compound & space group & theory & result & experimental value \\
\hline
Si2N2O & Cmc21 & PBEsol & static ε$_r$ 6 & static permittivity 6.17 (dielectric measurement at 1 MHz) \\
Cd$_3$Mg$_3$S$_5$Se & No. 156 & PBEsol & directional harmonic mean hole mass ⟨1/m$_h$*⟩⁻¹ 0.434 m_0 & - \\